First-principles data

- CuZn2F8 [C2/m, no. 12]: DFT (r2SCAN) (remark: metallic, and in good metals electrons carry most of the heat) bulk-to-shear modulus ratio 2.74, longitudinal wave speed cL 4.96 km s⁻¹, transverse acoustic velocity 2.46 km s⁻¹, average sound velocity 2.76 km s⁻¹, θD 367 K, glass limit of κ_lat 1.1 W m-1 K-1
- Mn2Ni9Al [P4/mmm]: DFT (r2SCAN) (remark: metallic, and in good metals electrons carry most of the heat) bulk-to-shear modulus ratio 1.94, longitudinal wave speed cL 6.23 km s⁻¹, transverse acoustic velocity 3.45 km s⁻¹, average sound velocity 3.84 km s⁻¹, θD 513 K, glass limit of κ_lat 1.5 W m-1 K-1
- Ba5SrS6 [C2/m, no. 12]: r2SCAN+rVV10 bulk-to-shear modulus ratio 1.72, longitudinal wave speed cL 4.48 km s⁻¹, transverse acoustic velocity 2.56 km s⁻¹, average sound velocity 2.84 km s⁻¹, θD 267 K, glass limit of κ_lat 0.53 W m-1 K-1
- Sr3YSe4 [Cmmm, no. 65]: r2SCAN+rVV10 (remark: metallic, and in good metals electrons carry most of the heat) bulk-to-shear modulus ratio 1.55, longitudinal wave speed cL 4.58 km s⁻¹, transverse acoustic velocity 2.70 km s⁻¹, average sound velocity 2.99 km s⁻¹, θD 292 K, glass limit of κ_lat 0.60 W m-1 K-1
- SnGe2S6 [C2/c]: r2SCAN+rVV10 bulk-to-shear modulus ratio 1.60, longitudinal wave speed cL 3.68 km s⁻¹, transverse acoustic velocity 2.15 km s⁻¹, average sound velocity 2.38 km s⁻¹, θD 245 K, glass limit of κ_lat 0.53 W m-1 K-1
- Ca2Al3Ge [Pmm2, no. 25]: DFT (r2SCAN) (remark: metallic, and in good metals electrons carry most of the heat) bulk-to-shear modulus ratio 1.39, longitudinal wave speed cL 5.94 km s⁻¹, transverse acoustic velocity 3.60 km s⁻¹, average sound velocity 3.98 km s⁻¹, θD 410 K, glass limit of κ_lat 0.88 W m-1 K-1
- Hf2NbCo2 [Immm, no. 71]: DFT (r2SCAN) (remark: metallic, and in good metals electrons carry most of the heat) bulk-to-shear modulus ratio 3.48, longitudinal wave speed cL 4.53 km s⁻¹, transverse acoustic velocity 2.07 km s⁻¹, average sound velocity 2.33 km s⁻¹, θD 273 K, glass limit of κ_lat 0.75 W m-1 K-1
- LaYNi2B2N2 [P4mm]: DFT (r2SCAN) (remark: metallic, and in good metals electrons carry most of the heat) bulk-to-shear modulus ratio 2.01, longitudinal wave speed cL 6.56 km s⁻¹, transverse acoustic velocity 3.59 km s⁻¹, average sound velocity 4.00 km s⁻¹, θD 517 K, glass limit of κ_lat 1.4 W m-1 K-1
- Zr6NiSi2 [P-62m, no. 189]: DFT (r2SCAN) (remark: metallic, and in good metals electrons carry most of the heat) bulk-to-shear modulus ratio 2.03, longitudinal wave speed cL 5.76 km s⁻¹, transverse acoustic velocity 3.14 km s⁻¹, average sound velocity 3.50 km s⁻¹, θD 389 K, glass limit of κ_lat 0.93 W m-1 K-1
- RuP3O9 [P21/c, no. 14]: DFT (r2SCAN) bulk-to-shear modulus ratio 1.47, longitudinal wave speed cL 5.74 km s⁻¹, transverse acoustic velocity 3.43 km s⁻¹, average sound velocity 3.80 km s⁻¹, θD 457 K, glass limit of κ_lat 1.1 W m-1 K-1
- Zr3Cu2AuAl3 [P-62m, no. 189]: DFT (r2SCAN) (remark: metallic, and in good metals electrons carry most of the heat) bulk-to-shear modulus ratio 1.75, longitudinal wave speed cL 5.73 km s⁻¹, transverse acoustic velocity 3.26 km s⁻¹, average sound velocity 3.63 km s⁻¹, θD 418 K, glass limit of κ_lat 1.0 W m-1 K-1
- Ba2ScMg2Bi4 [C2/m, no. 12]: r2SCAN+rVV10 (remark: metallic, and in good metals electrons carry most of the heat) bulk-to-shear modulus ratio 1.81, longitudinal wave speed cL 3.11 km s⁻¹, transverse acoustic velocity 1.76 km s⁻¹, average sound velocity 1.95 km s⁻¹, θD 182 K, glass limit of κ_lat 0.36 W m-1 K-1
- gamagarite (Ba2FeV2O8(OH)): r2SCAN+U bulk-to-shear modulus ratio 2.02, longitudinal wave speed cL 5.40 km s⁻¹, transverse acoustic velocity 2.95 km s⁻¹, average sound velocity 3.29 km s⁻¹, θD 409 K, glass limit of κ_lat 1.1 W m-1 K-1
- BaAu3Ga [P4/nmm]: DFT (r2SCAN) (remark: metallic, and in good metals electrons carry most of the heat) bulk-to-shear modulus ratio 3.16, longitudinal wave speed cL 3.02 km s⁻¹, transverse acoustic velocity 1.43 km s⁻¹, average sound velocity 1.60 km s⁻¹, θD 166 K, glass limit of κ_lat 0.40 W m-1 K-1
- SrLaCuS3 [Pnma, no. 62]: DFT (r2SCAN) bulk-to-shear modulus ratio 1.82, longitudinal wave speed cL 4.98 km s⁻¹, transverse acoustic velocity 2.80 km s⁻¹, average sound velocity 3.12 km s⁻¹, θD 329 K, glass limit of κ_lat 0.74 W m-1 K-1
- Bi4MgTe7 [P-3m1]: r2SCAN+rVV10 bulk-to-shear modulus ratio 1.67, longitudinal wave speed cL 2.78 km s⁻¹, transverse acoustic velocity 1.61 km s⁻¹, average sound velocity 1.78 km s⁻¹, θD 165 K, glass limit of κ_lat 0.32 W m-1 K-1
- MgMnV2O6 [Cm, no. 8]: r2SCAN+U bulk-to-shear modulus ratio 2.62, longitudinal wave speed cL 7.36 km s⁻¹, transverse acoustic velocity 3.70 km s⁻¹, average sound velocity 4.15 km s⁻¹, θD 532 K, glass limit of κ_lat 1.5 W m-1 K-1
- Sc2Ru6BC [Fm-3m, no. 225]: DFT (r2SCAN) (remark: metallic, and in good metals electrons carry most of the heat) bulk-to-shear modulus ratio 1.91, longitudinal wave speed cL 6.75 km s⁻¹, transverse acoustic velocity 3.75 km s⁻¹, average sound velocity 4.17 km s⁻¹, θD 521 K, glass limit of κ_lat 1.4 W m-1 K-1
- CoNi7Si8 [P-1, no. 2]: DFT (r2SCAN) (remark: metallic, and in good metals electrons carry most of the heat) bulk-to-shear modulus ratio 2.01, longitudinal wave speed cL 7.12 km s⁻¹, transverse acoustic velocity 3.90 km s⁻¹, average sound velocity 4.35 km s⁻¹, θD 568 K, glass limit of κ_lat 1.6 W m-1 K-1
- Hg2GeO4 [Fddd, no. 70]: DFT (r2SCAN) bulk-to-shear modulus ratio 3.22, longitudinal wave speed cL 3.36 km s⁻¹, transverse acoustic velocity 1.57 km s⁻¹, average sound velocity 1.77 km s⁻¹, θD 215 K, glass limit of κ_lat 0.60 W m-1 K-1
- CaY2Sb2 [P4/mbm, no. 127]: r2SCAN+rVV10 (remark: metallic, and in good metals electrons carry most of the heat) bulk-to-shear modulus ratio 1.47, longitudinal wave speed cL 4.67 km s⁻¹, transverse acoustic velocity 2.79 km s⁻¹, average sound velocity 3.08 km s⁻¹, θD 301 K, glass limit of κ_lat 0.61 W m-1 K-1
- kesterite Cu2ZnSnS4: DFT (r2SCAN) bulk-to-shear modulus ratio 2.40, longitudinal wave speed cL 5.10 km s⁻¹, transverse acoustic velocity 2.64 km s⁻¹, average sound velocity 2.96 km s⁻¹, θD 325 K, glass limit of κ_lat 0.79 W m-1 K-1; vs measured: Debye temperature 302 K (single crystal, calorimetric, heat capacity below 7 K)
- Ca2SiO4 [C2/c]: DFT (r2SCAN) bulk-to-shear modulus ratio 1.56, longitudinal wave speed cL 6.85 km s⁻¹, transverse acoustic velocity 4.03 km s⁻¹, average sound velocity 4.47 km s⁻¹, θD 559 K, glass limit of κ_lat 1.5 W m-1 K-1
- MnSc2Se2S2 [Cm, no. 8]: DFT (r2SCAN) bulk-to-shear modulus ratio 1.81, longitudinal wave speed cL 5.14 km s⁻¹, transverse acoustic velocity 2.90 km s⁻¹, average sound velocity 3.22 km s⁻¹, θD 345 K, glass limit of κ_lat 0.78 W m-1 K-1
- La8P3Se4S [R-3m, no. 166]: r2SCAN+rVV10 (remark: metallic, and in good metals electrons carry most of the heat) bulk-to-shear modulus ratio 1.79, longitudinal wave speed cL 4.80 km s⁻¹, transverse acoustic velocity 2.72 km s⁻¹, average sound velocity 3.02 km s⁻¹, θD 298 K, glass limit of κ_lat 0.62 W m-1 K-1
- ZnC2S2O6F6 [R-3, no. 148]: r2SCAN+rVV10 bulk-to-shear modulus ratio 1.47, longitudinal wave speed cL 3.67 km s⁻¹, transverse acoustic velocity 2.19 km s⁻¹, average sound velocity 2.43 km s⁻¹, θD 313 K, glass limit of κ_lat 0.84 W m-1 K-1
- Ba2MnZrTe5 [Cmc21, no. 36]: r2SCAN+rVV10 bulk-to-shear modulus ratio 1.95, longitudinal wave speed cL 3.12 km s⁻¹, transverse acoustic velocity 1.73 km s⁻¹, average sound velocity 1.92 km s⁻¹, θD 176 K, glass limit of κ_lat 0.35 W m-1 K-1
- Zr2Co3Si [P63/mmc, no. 194]: DFT (r2SCAN) (remark: metallic, and in good metals electrons carry most of the heat) bulk-to-shear modulus ratio 2.12, longitudinal wave speed cL 6.36 km s⁻¹, transverse acoustic velocity 3.42 km s⁻¹, average sound velocity 3.82 km s⁻¹, θD 476 K, glass limit of κ_lat 1.3 W m-1 K-1
- TlZnPO4 [P21, no. 4]: DFT (r2SCAN) bulk-to-shear modulus ratio 2.63, longitudinal wave speed cL 3.50 km s⁻¹, transverse acoustic velocity 1.76 km s⁻¹, average sound velocity 1.97 km s⁻¹, θD 238 K, glass limit of κ_lat 0.64 W m-1 K-1
- YNi4B2 [P42/mnm]: DFT (r2SCAN) (remark: metallic, and in good metals electrons carry most of the heat) bulk-to-shear modulus ratio 2.04, longitudinal wave speed cL 6.69 km s⁻¹, transverse acoustic velocity 3.64 km s⁻¹, average sound velocity 4.06 km s⁻¹, θD 545 K, glass limit of κ_lat 1.6 W m-1 K-1
- PrVGe3 [P63/mmc, no. 194]: DFT (r2SCAN) (remark: metallic, and in good metals electrons carry most of the heat) bulk-to-shear modulus ratio 1.42, longitudinal wave speed cL 5.07 km s⁻¹, transverse acoustic velocity 3.06 km s⁻¹, average sound velocity 3.38 km s⁻¹, θD 374 K, glass limit of κ_lat 0.86 W m-1 K-1
- Cs2CdV2O6Cl2 [Cm, no. 8]: DFT (r2SCAN) bulk-to-shear modulus ratio 1.57, longitudinal wave speed cL 3.36 km s⁻¹, transverse acoustic velocity 1.97 km s⁻¹, average sound velocity 2.19 km s⁻¹, θD 235 K, glass limit of κ_lat 0.53 W m-1 K-1